First-principles data

Q: What does DFT (r2SCAN) give for MoNa$_2$O$_4$ (space group Fd$\bar{3}$m) ((001) in-plane biaxial strain of -1%)?
A: The lowest optical phonon at the zone centre (negative if imaginary) is 121.3 cm⁻¹, the mean electronic relative permittivity is 2.823, the long-wavelength refractive index (mean over directions) is 1.680 and the birefringence (extraordinary less ordinary index) is 0.007.
Experiment gives unstrained MoNa2O4 (Fd-3m) a refractive index of 1.714 (powder, at 589 nm, grain immersion).